We ran MACE-MPA-0 (machine-learned potential) on GeN₂Tl (space group No. 194) and found that its lowest zone-center optical phonon frequency (negative if imaginary) is -97.81 cm-1.
When MoO₄W (space group No. 30) is calculated with DFT-LDA, the N(E) within ~0.4 eV of EF is 0.345 states/eV per atom.
We ran GGA-PBEsol on AlGa₅N₅P (space group No. 156) (at 16 GPa) and found that its lattice parameter along the a axis is 3.164 Å, its unit-cell parameter c is 15.81 Å, its theoretical density is 5.773 g cm⁻³, its ⟨dNN⟩ is 1.921 Å, its d_min(P–first shell) is 2.168 Å and its distance from P to its farthest first-shell neighbor is 2.265 Å.
When cinnabar-phase HgSe (space group No. 152) is calculated with GGA-PBEsol, the volume per atom is 23.0 Å3/atom. Experimentally, HgSe (F-43m) has a volume of 27.98 Å³/atom (diffraction).
We ran HSE on Si₅Sn (space group No. 156) (+3.6% shear strain between [0001] and [11-20]) and found that its calculated lowest direct band-gap energy E_dir is 1.027 eV.
We ran DFT-LDA on GaN₃ScY (space group No. 107) (on the lattice of YScAlN3) and found that its orientationally averaged effective hole mass (harmonic average) is 0.377 m_0.
We ran GGA-PBEsol on Cd₃Mg₂S₄Te (space group No. 119) (remark: doubtful) and found that its static dielectric constant κ is 9.1.
When Bi4Sb2Te9 (space group C2/m) is calculated with PET-OMat-S+D3(BJ) (machine-learned potential) (remark: without LO-TO splitting), the maximum zone-center phonon frequency (no LO-TO splitting) is 152 cm-1.